AuF2 (No. 64), 2D sheet, 1 ML; SOGGA; DOS within ~0.2 eV of E_F: 0.650 states/eV per atom
L12 Ni3Sn, substitutional Ca impurity at the Ni site (Ca_Ni), 8.33% Ca substitution; HISS; DOS within ~0.4 eV of E_F: 0.348 states/eV per atom
Sr2Ca2SnPb3Te8 (No. 12); DFT (PBEsol); hole effective mass (harmonic mean over directions): 0.281 m_e; ΔE_mix vs. P2/m SrCaSn2Te4 and P2/m SrCaPb2Te4: -1.096 meV/atom
MoPt2Si3 (Pmc21), neutral Pt-on-Si antisite (next to 2 Mo, 4 Pt and 2 Si), 24-atom cell, from the pure elements; TM (remark: doubtful: it includes the strain energy of another functional's geometry); E_f: 2.31 eV
MnGaAl (No. 38); DFT (r2SCAN); magnetic moment per atom: 0.65 μB per atom
CrMo2CN2 (No. 187), substitutional Se impurity at the N site (Se_N), 1 in every 8 substituted; DFT (r2SCAN) (remark: doubtful: the cells may be in different spin or electronic states, so their differences needn't come from the stated change); substitution energy: 1.98 eV
YZr4Ru5 (No. 123); BEEF-vdW; DOS within ~0.2 eV of E_F: 0.301 states/eV per atom
Ta4Nb2Si2C7P (No. 156), long dopant–dopant distance; DFT (r2SCAN) (remark: doubtful: the cells may differ in a second way, such as a distortion that only some of them made, so their differences needn't come from the stated change); pair binding energy (negative = bound): -1.194 eV
MgHgZn2S4 (No. 160), (11-20) slab, thickness t = 9.8 Å; r²SCAN+SOC (remark: doubtful: it includes the strain energy of another functional's geometry); surface energy per unit area: 0.41 J/m2
Ba8SiGeBr8 (No. 2); PET-OMAD-S (machine-learned potential); G_Hill: 6.26 GPa; Young's modulus (Voigt–Reuss–Hill average): 16.03 GPa; highest phonon frequency at q = 0 for the cell used in the calculation: 217.6 cm-1; ΔE_mix vs. C2/m Ba4SiBr4 and C2/m Ba4GeBr4: -0.181 meV/atom; ν (Hill average): 0.279; longitudinal sound speed in the polycrystalline material: 2.263 km/s
BaSrZnAl (No. 160), (11-20) slab, thickness t = 6.7 Å; DFT (r2SCAN); average nearest-neighbor distance: 2.937 Å; slab thickness between the outermost nuclei: 4.902 Å; smallest interatomic separation: 2.501 Å
Ca3PdGe3 (No. 63), neutral Ge self-interstitial (Ge_i), supercell size: 28 atoms; r²SCAN+D3(BJ); DOS within ~0.4 eV of E_F: 0.333 states/eV per atom
TaW (Fd-3m), (311) surface, 5.8 Å film; HISS (remark: doubtful: it includes the strain energy of another functional's geometry); surface energy per unit area: 3.96 J/m2
Zr2ZnAl (I4/mmm), (100) surface, 4.3 Å film; r²SCAN+SOC; DOS within ~0.2 eV of E_F: 1.647 states/eV per atom
Hf3Cu2Zn3 (P-62m), neutral Cu-on-Zn antisite, 24-atom cell; hybrid DFT (HSE06); DOS within ~0.4 eV of E_F: 0.592 states/eV per atom
kesterite Cu2ZnGeS4 (I-4), Ti substituting for Zn, 1 in 4; hybrid DFT (HSE06) (remark: doubtful: it includes the strain energy of another functional's geometry); substitution energy: -0.55 eV
Pt5Sn (No. 65), (100) slab, thickness t = 10.0 Å; DFT (r2SCAN); DOS within ~0.2 eV of E_F: 0.696 states/eV per atom
BaIr4Ge6 (I-42m); r²SCAN-L (remark: doubtful: it includes the strain energy of another functional's geometry); E_form: -0.37 eV atom⁻¹
NbAu2 (P6/mmm), Cr substituting for Nb, 1 in 9; DFT (PBEsol) (remark: doubtful); substitution energy: 1.58 eV
RhCu2In (No. 119), neutral Cu vacancy (V_Cu) (site 2 of 2), supercell size: 32 atoms; DFT (PBEsol); DOS within ~0.4 eV of E_F: 0.397 states/eV per atom
ordered Cd0.6Zn0.4S, slab model of the (100) surface, roughly 8 Å in thickness, a {110} face of the cubic parent, outermost sulfur substituted with tellurium; DFT (r2SCAN); ionization potential: 5.06 eV
Sc5Ru4In (No. 123); mBEEF (remark: doubtful: it includes the strain energy of another functional's geometry); E_form: -0.62 eV atom⁻¹
Rb3K2CuP2 (No. 166); GAM; electron effective mass: 0.21 m_e
Li2O (No. 62), (001) slab, thickness t = 11.7 Å; HSE12s; theoretical energy band gap: 4.04 eV [experiment: bulk Li2O (Fm-3m): optical gap 6.6 eV (optical absorption)]